We ran rev-vdW-DF2 on a sheet of ordered SnS1.5Se0.5 (No. 8) (2-layer-thick film) and found that its computed smallest direct gap is 0.962 eV.
When rock-salt SrS(110) (No. 225) (film 6.4 angstroms in thickness) is calculated with PBE0@PBE, the computed smallest direct gap is 3.021 eV. Experimentally, bulk SrS (NaCl structure, Fm-3m) has a smallest direct gap of 4.83 eV (2 K, at X).
When the (100) surface of KLaTiO4 (P4/nmm) (5.7 Å film) is calculated with PBEsol, the computed smallest direct gap is 2.607 eV. Experiment gives bulk KLaTiO4 (P4/nmm) a band gap of 4.09 eV (powder).
When ordered Mg0.5Zn0.5Se(10-10) (No. 166) (film 6.6 angstroms in thickness) is calculated with PBEsol+D3(BJ), the computed smallest direct gap is 0.601 eV.
When LT-TiPtGe is calculated with PBE, the computed smallest direct gap is 1.926 eV.
We ran HSE06@PBE on a sheet of ordered W0.5Mo0.5S2 (No. 6) (2-layer-thick film) and found that its computed smallest direct gap is 2.230 eV. Measurements on bulk W0.5Mo0.5S2 (alloy, P63/mmc) find a smallest direct gap of 1.86 eV (300 K, A exciton transition energy, exciton binding not added).
When CuBiSCl2(100) (No. 63) (film 6.0 angstroms in thickness) is calculated with PBEsol+D3, the computed smallest direct gap is 1.333 eV. Experimentally, bulk CuBiSCl2 (orthorhombic Cmcm) has a band gap of 1.25 eV (powder, UV-vis-NIR diffuse reflectance).
When a sheet of HfSSe (C2/m) (1 layer) is calculated with GLLB-SC, the computed smallest direct gap is 1.635 eV.
When TlBS3(010) (No. 14) (film 5.9 angstroms in thickness) is calculated with HSE06@PBE, the computed smallest direct gap is 3.387 eV.
We ran WC on the (110) surface of SnS2 (I-42d) (9.7 Å film) and found that its computed smallest direct gap is 1.373 eV. Measurements on bulk SnS2 (P-3m1) find a smallest direct gap of 2.88 eV (optical measurement).
When the (11-20) surface of PbSnSe2 (R-3m) (4.3 Å film) is calculated with PBE, the computed smallest direct gap is 1.365 eV.
We ran revPBE+D3(BJ) on BaZn2As2(010) (No. 62) (film 6.3 angstroms in thickness) and found that its computed smallest direct gap is 0.786 eV.